{"formula": "Al3GaPNAs2", "sg": "Amm2", "xc": "DFT-r2SCAN", "highest zone-centre vibration of the computed cell [cm⁻¹]": 602.1, "energy of mixing from Al3GaN2As2 and Al3GaP2As2 in the Amm2 structure [meV/atom]": 90.27}
{"formula": "TiPtGe", "sg": "P6̄m2", "observed": "TiPtGe (Pnma): resistivity = 1085 μΩ cm (polycrystal, 300 K, four-probe)", "xc": "DFT-r2SCAN", "phonon-limited resistivity at 300 K [μΩ cm]": 37.6}
{"formula": "VTiSiC₃", "sg": "P3m1", "case": "+3.6% shear strain between [11-20] and [1-100]", "xc": "DFT-PBEsol", "remark": "without LO-TO splitting", "highest zone-center phonon frequency [cm-1]": 781}
{"formula": "Rb₂CaBrClI₂", "sg": "Immm", "xc": "DD-r²SCANH+SOC", "theoretical band gap [eV]": 6.37}
{"formula": "MoZnInF₆", "sg": "P312", "xc": "DFT-PBEsol", "theoretical band gap [eV]": 1.51}
{"formula": "MgHf₃N₄", "sg": "Pm3̄m", "xc": "BEEF-vdW", "formation energy [eV/atom]": -1.61}
{"formula": "ScGaAl₂N₄", "sg": "P4̄2m", "case": "+1% biaxial strain in the (001) plane", "xc": "DFT-HSE06", "theoretical smallest direct gap [eV]": 4.600}
{"formula": "ZnCd2Se3", "sg": "P3m1", "case": "-3% uniaxial strain along [0001]", "xc": "DFT-r2SCAN", "lowest optical phonon at the zone centre (negative if imaginary) [cm⁻¹]": 22.29}
{"formula": "InGa5As6", "sg": "P-4m2", "xc": "DFT-PBEsol", "formation energy [eV/atom]": -0.28}
{"formula": "Mn₂FeNi", "sg": "Pmm2", "case": "at 4 GPa", "xc": "DFT (LDA)", "density of states within about 0.2 eV of the Fermi level [states/eV per atom]": 1.114, "mean Fermi velocity [10⁵ m/s]": 2.311}
{"formula": "BeO2", "sg": "Pa-3", "xc": "HSE06+BSE", "binding energy of the lowest direct exciton [eV]": 1.902, "energy of the lowest bright exciton [eV]": 4.882, "refractive index at 589 nm with excitons": 1.907}
{"formula": "ScHfAu₂", "sg": "Fm3̄m", "xc": "PET-OMat-S (machine-learned potential)", "formation energy [eV/atom]": -0.62}
{"formula": "RbKCu₂Se₂", "sg": "P3̄m1", "xc": "DFT (LDA)", "hole mass (harmonic mean over directions) [m_e]": 0.175}
{"formula": "Sc₂S₃", "sg": "R3̄c", "xc": "PET-OMAD-S (machine-learned potential)", "volume [Å³/atom]": 20.6}
{"formula": "CdGePSb", "sg": "I212121", "xc": "PET-OMat-S+D3(BJ) (machine-learned potential)", "remark": "without LO-TO splitting", "highest zone-center phonon frequency [cm-1]": 332}
{"formula": "Co₃GeAl₂", "sg": "P4/mmm", "xc": "DFT-HSE06", "bulk modulus [GPa]": 160}
{"formula": "PtPbS₂Se", "sg": "C2/m", "xc": "rVV10", "formation energy [eV/atom]": -0.20}
{"formula": "B20 CoSi", "sg": "P2₁3", "case": "-2.4% uniaxial strain along [110]", "xc": "PBEsol+DMFT", "largest lasting moment of a d shell in the paramagnet [μB]": 0.068, "largest instantaneous moment of a d shell [μB]": 1.311, "mass enhancement of the quasiparticles": 1.268}
{"formula": "wurtzite GaN", "case": "+4.5% shear strain between [1-100] and [11-20]", "xc": "PET-MAD-S 1.6 (machine-learned potential)", "lowest optical phonon at the zone centre (negative if imaginary) [cm⁻¹]": 139.3}
{"formula": "NiAgSn", "sg": "I4/mmm", "xc": "HSE12s", "density of states within about 0.2 eV of the Fermi level [states/eV per atom]": 0.465}
{"formula": "TaNb₄VC₃", "sg": "P3m1", "xc": "DFT (LDA)", "theoretical band gap [eV]": 0.00}
{"formula": "CsIrS₂", "sg": "P6₃/mmc", "xc": "DFT-PBEsol", "formation energy [eV/atom]": -0.75}
{"formula": "Pd₃Zn", "sg": "P6̄m2", "case": "on the lattice of Cu3Zn", "xc": "DFT-PBEsol", "phonon-limited resistivity at 300 K [μΩ cm]": 3.3}
{"formula": "La₆Al₃ZnCd₂", "sg": "Cmmm", "xc": "r²SCAN+D4+SOC", "formation energy [eV/atom]": -0.37}